First-principles data

formula	symmetry	case	experiment	method	result
MgNiW₂O₈	P1	-	-	r2SCAN+U shifted to the HSE06 gap	threshold energy for direct absorption of 1 per micrometer 4.75 eV; theoretical offset of the absorption onset above the band gap 0.08 eV; threshold energy for direct absorption of 10 per micrometer 4.99 eV; direct absorption coefficient at 589 nm 0.00 per μm; ideal solar cell efficiency for a 0.5 μm thick absorber with direct absorption only 0.0 %
Sr₄ZnGa	P4/mmm	-	-	r2SCAN+rVV10	elastic constant C11 43.6 GPa; elastic constant C12 10.8 GPa; elastic constant C13 12.8 GPa; elastic constant C33 32.0 GPa; elastic constant C44 13.6 GPa; elastic constant C66 17.5 GPa
La₂Ni₂I	P6̄m2	-	-	r2SCAN+rVV10	magnitude of the I quadrupole coupling constant 187 MHz; highest nuclear quadrupole resonance frequency of iodine 56.1 MHz
Ca₂Pt₃AlGe₄	P4̄m2	-	-	r2SCAN meta-GGA	hyperbolic bandwidth 0.00 eV; mean interband ε″ (800–2500 nm) 30
CsAg₂IBr₂	P2₁/m	-	-	r2SCAN+rVV10	⟨q_Bader⟩(Cs) 0.85 e; ⟨q_Bader⟩(Ag) 0.37 e; ⟨q_Bader⟩(I) -0.35 e; ⟨q_Bader⟩(Br) -0.62 e
Ac5Ru2O12	C2/m	-	-	r2SCAN shifted to the HSE06 gap	refractive index at 589 nm for light polarized along b 0.88; RI at 589 nm (along c) 2.19; refractive index n at 589 nm for polarisation normal to (100) 2.49
Ir3In2Sn2	C2/m	193Ir Mössbauer spectrum	-	r2SCAN meta-GGA	site-averaged isomer shift δIS (rel. to Ir metal) -0.51 mm/s
ScHfAg₄	P4/mmm	-	-	r2SCAN meta-GGA	Vzz(Sc) 0.64 ×10²¹ V/m²; Sc-site field-gradient asymmetry parameter 0.00; magnitude of the Sc quadrupole coupling constant 3.43 MHz; highest nuclear quadrupole resonance frequency of scandium 0.735 MHz; Vzz(Hf) 7.17 ×10²¹ V/m²; Hf-site field-gradient asymmetry parameter 0.00
V₄AlGeC₂	P6̄m2	-	-	r2SCAN meta-GGA	plasma energy 3.83 eV; root-mean-square Fermi velocity 4.03 ×10⁵ m/s; ρ0λ product 14.4 ×10⁻¹⁶ Ω m²; min. plasma freq. 1.71 eV; maximum plasma frequency 4.54 eV; resistivity–mean free path product along the best axis 10.7 ×10⁻¹⁶ Ω m²
Au5Sb	P-62m	-	-	r2SCAN meta-GGA	ε″ (interband, 0.5 eV) 47; ε″ (interband, 0.75 eV) 37; ε″ (interband, 1 eV) 67; ε″ (interband, 1.25 eV) 43; ε″ (interband, 1.5 eV) 37; ε″ (interband, 2 eV) 21
Tl₃Mn₂PuSe₆	C2/m	-	-	r2SCAN+rVV10	Tl 6s PDOS per atom integrated over occupied states 1.8; Tl 6s-band center vs. EF (occupied states) -4.88 eV; Tl 6p PDOS per atom integrated over occupied states 1.0; Mn 3d PDOS per atom integrated over occupied states 5.3; Mn 3d-band center vs. EF (occupied states) -3.31 eV; Pu 6d PDOS per atom integrated over occupied states 2.4
AcCu₂GeSi	I4mm	-	-	r2SCAN meta-GGA	Vzz(Ge) 7.43 ×10²¹ V/m²; Ge-site field-gradient asymmetry parameter 0.00; magnitude of the Ge quadrupole coupling constant 35.2 MHz; highest nuclear quadrupole resonance frequency of germanium 5.87 MHz; Vzz(Si) 3.24 ×10²¹ V/m²; Si-site field-gradient asymmetry parameter 0.00
Ba₂SrCaAu	P4/mmm	-	-	r2SCAN meta-GGA	ε″ (interband, 3 eV) 2.4; ε″ (interband, 5 eV) 2.5
Sc₂MnGa₅	I4/mmm	-	-	r2SCAN meta-GGA	modulus of rigidity (G) 61.5 GPa; tensile modulus 149 GPa; Poisson's ratio σ 0.21; crystallographic density Dx 6.08 g cm⁻³; B 86.1 GPa; elastic anisotropy (universal index) 0.01
Ba₃Rh(BO₃)₃	R3̄	-	-	r2SCAN meta-GGA	effective mass of holes in the c direction 4.2 m0
Ba2LuInS5	Cmc21	-	-	r2SCAN+rVV10	⟨q_Bader⟩(Ba) 1.49 e; ⟨q_Bader⟩(Lu) 1.98 e; ⟨q_Bader⟩(In) 1.30 e; ⟨q_Bader⟩(S) -1.25 e
FeCoGa₂	P4/mmm	-	-	r2SCAN meta-GGA	reflectance at 450 nm 47 %; reflectance at 550 nm 51 %; reflectance at 633 nm 54 %; reflectance at 650 nm 55 %
Ti₃NbZn	C2/m	-	-	r2SCAN meta-GGA	elastic constant C46 9.1 GPa
BaNiRhZn	R3m	-	-	r2SCAN meta-GGA	mean interband ε″ (800–2500 nm) 20
Rb₄SrU₃O₁₂	Im3̄m	-	-	r2SCAN with spin–orbit coupling	valence-band spin splitting 0.00 meV; spin-splitting coefficient αVB 0.00 eV Å; conduction-band spin splitting Δc 0.00 meV; coefficient α of the linear-in-k spin splitting in the conduction band 0.00 eV Å
C₆H₁₃N₃O₉S₂	P1̄	-	volume = 9.93 Å³/atom (293 K, diffraction)	r2SCAN+rVV10	V/N 9.4 Å^3/atom
SbSeBr	Pnma	-	density = 5.57 g/cm³ (298 K, X-ray)	r2SCAN+rVV10	modulus of rigidity (G) 10.1 GPa; tensile modulus 26.4 GPa; Poisson's ratio σ 0.30; crystallographic density Dx 5.37 g cm⁻³; B 21.2 GPa; elastic anisotropy (universal index) 2.0
Pt₇InSi₂	I4/mmm	-	-	r2SCAN meta-GGA	elastic constant C11 305 GPa; elastic constant C12 207 GPa; elastic constant C13 165 GPa; elastic constant C33 322 GPa; elastic constant C44 54.9 GPa; elastic constant C66 127 GPa
Ac₂RhSi₃	Fmmm	-	-	r2SCAN meta-GGA	mean interband ε″ (800–2500 nm) 25